C12H14N4O2 (P21/c): calculated and measured properties

Volume. Calculations give 8.584 Å³/atom with r²SCAN+D3(BJ), 8.622 Å³/atom with rVV10, 8.962 Å³/atom with PET-OMat-S+D3(BJ) (machine-learned potential), 8.799 Å³/atom with HSE06+D3 and 8.5 Å³/atom with r²SCAN+rVV10. Experiment gives 9.33 Å³/atom (288 K, diffraction).